Calculations on PbLa3B [Pm-3m] with r²SCAN yield a mean atomic volume of 31 Å³/atom.
Calculations on Bi2Ca3Cl12 [P312] with r2SCAN+rVV10 yield a computed VBM–CBM gap of 4.3 eV.
Calculations on SnThS3 [Pnma] with r2SCAN+rVV10 yield a computed direct gap E_g^dir of 2.06 eV.
Calculations on SnPd6Ca [P4/mmm] with r²SCAN yield an E_form of -0.5 eV atom⁻¹.
Calculations on NiRhIr2 [P4/nmm] (wavelength: 633, thickness: 10) with r²SCAN yield a C*_ab of 1, a flat-surface solar absorptance of 23 %, a visible light transmittance of a 10 nm thick film of 8 % and a hyperbolic bandwidth of 0.00 eV.
Calculations on PdSc [Pm-3m] with r²SCAN yield a mean atomic volume of 18 Å³/atom. Measurements on PdSc (Pm-3m) find a volume of 17.69 Å³/atom (diffraction).
Calculations on Na5ICl4 [I4/m] with DD-RSH-CAM with spin-orbit coupling yield a computed E_g^dir − E_g (DD-RSH-CAM) of 0.00 eV.
Calculations on hydrogen in an interstitial position in orthorhombic lead dibromide with r2SCAN+rVV10, against HSE06's band edges yield an ionization energy of the deepest defect level, measured from the nearer band edge of 1.66 eV, a donor transition level below the conduction band minimum of 1.66 eV and a H_i acceptor level above the VBM of 2.40 eV.
With r2SCAN+rVV10, we obtain for TiUO5 [Pbcm] an E_form of -3.2 eV atom⁻¹.
With r2SCAN+rVV10, we obtain for Nb8Ba3O13 [Cmmm] an E_form of -2.7 eV atom⁻¹.
With our DFT code (PBE-D4), we obtain for CFI-framework SiO2 at 455 K and 4 bar (binary SF6/N2, feed y_SF6 = 10%, p_des = 0.02 bar) a fraction desorbed of 81.0 %.
With r2SCAN+rVV10, we obtain for SnLa2Sb3 [P-4m2] a net magnetic moment μ of 0.0 μB per atom.
Calculations on NaLuO2 [C2/m] with PBEsol yield a computed VBM–CBM gap of 3.7 eV.
With r²SCAN, we obtain for Zr3Cu4Si2 [P-62m] an E_form of -0.6 eV atom⁻¹.
With PET-MAD, in a cluster expansion on structures that the potential relaxed and DFT didn't, we obtain for Pd6YCa [Pmma] (pair: Ca Y) an antisite fraction at 1000 K from an MLIP-based cluster expansion of 50 % and an ordering energy ΔE_ord (CE trained on ML potential energies) of -1 meV atom⁻¹.
Calculations on Ga3Ni3MnSi2 [Cm] with r²SCAN yield a largest local moment of 2.75 Bohr magnetons, a magnetization of 0.00 T, a magnitude of the spin polarization at the Fermi level of 0.0 % and a FM stabilisation energy against the most favourable competing order of -62 meV per magnetic atom.
Calculations on Mg2(difluoroterephthalate)(terephthalate)(pyrazine) with our DFT code (rVV10) yield a binding energy E_b of adsorbed NF3 of 24.1 kJ/mol, a density (calc.) of 0.674 g cm⁻³, a largest cavity diameter of 9.46 Å and a pore limiting diameter of 7.5 Å.
Calculations on CeTe2O6 [P2_1/c] with r²SCAN yield a mean atomic volume of 15 Å³/atom. Experimentally, CeTe2O6 (P21/c) has a volume of 15.12 Å³/atom (diffraction).
With VASP (RPBE), we obtain for Pd3Ir/Ir(111) under +2% strain at 50 °C a centre of gravity of the d band of -2.03 eV, an energy change of the most favourable swap with the second atomic layer of 0.51 eV, an E_ads(CO) of -2.04 eV, a frequency of the M–CO stretching mode for atop-bound CO of 512 1/cm and a vibrational frequency of the C–O stretch of CO on the atop site of 2024 1/cm.
Calculations on CuGaS2, doped with 10^17.2 cm⁻³ Li, grown at 900 °C with anion share 1 and copper share 1 with VASP (PBEsol with hybrid band edges) (remark: a lower limit) yield a decimal logarithm of the solubility in atoms per cubic centimetre of 21.50.
With r²SCAN, we obtain for K2NiF6 (potassium hexafluoronickelate) [Fm-3m] (NSP calculation) a volumetric mass density of 3.21 g cm⁻³ and a cohesive energy of the solid of 3.79 eV atom⁻¹.
Calculations on 2H delafossite AlAuO2 with r²SCAN yield an E_form of -2.1 eV atom⁻¹.
With r²SCAN, we obtain for RuPaSi2 [Cmcm] a net magnetic moment μ of 0.0 μB per atom.
Calculations on zinc-doped AlSb with a dopant concentration of 10^18.8 cm⁻³, annealed at 400 °C after growth at 800 °C, an anion share of 0.9 and a hydrogen partial pressure of 10^−1 bar with VASP (PBEsol with hybrid band edges) (remark: in holes, at the solubility limit) yield a log10 doping limit (cm⁻³) of 19.93.
With VASP (PBEsol), we obtain for 4H-SiC:Al ([Al] = 10^20 cm⁻³, growth temperature 2000 °C, anion share 1) a log10 of the hole concentration in cm⁻³ of 19.40, an acceptor transition level relative to the VBM of 0.160 eV and a dopant supersaturation of -0.514 eV.
Calculations on AlNaK2P2 [Ibam] with an estimate of Eu²⁺'s light (r2SCAN+U ΔSCF and a learned potential's force constants) yield an estimated Stokes shift of divalent europium luminescence of 0.29 eV and an estimated Eu²⁺ emission bandwidth at 300 K of 210 meV.
Calculations on the (001) face of PtPd2Rb2 [C2/m] with r²SCAN yield a work function Φ of 2.2 eV.
With the free ion's multiplets, we obtain for BiPd2Gd5 [I4/mcm] a μ_eff (free f ion, 300 K) of 7.9 Bohr magnetons.
With an estimate of Eu²⁺'s light (r2SCAN+U ΔSCF and a learned potential's force constants, scaled to measurement), we obtain for Sr2PO3N [C2/m] a Eu²⁺ 5d-4f PL energy (est.) of 2.32 eV.
With r²SCAN, we obtain for EuHBr (europium hydride bromide) [P4/nmm] a computed VBM–CBM gap of 0.7 eV.
With an optimally tuned hybrid with spin-orbit coupling, we obtain for NaCl-type barium monoxide a computed VBM–CBM gap of 4.0 eV. As measured, it has a band gap of 4.2 eV (single crystal).
With r²SCAN, we obtain for GdNi [Cmcm] a largest local moment of 7.16 Bohr magnetons, a magnetization of 2.13 T, a magnitude of the spin polarization at the Fermi level of 12 % and a FM stabilisation energy against the most favourable competing order of 9 meV per magnetic atom. When GdNi (Cmcm) is measured, the saturation moment per atom is 3.6 μB (orthorhombic CrB type, earlier magnetization measurement).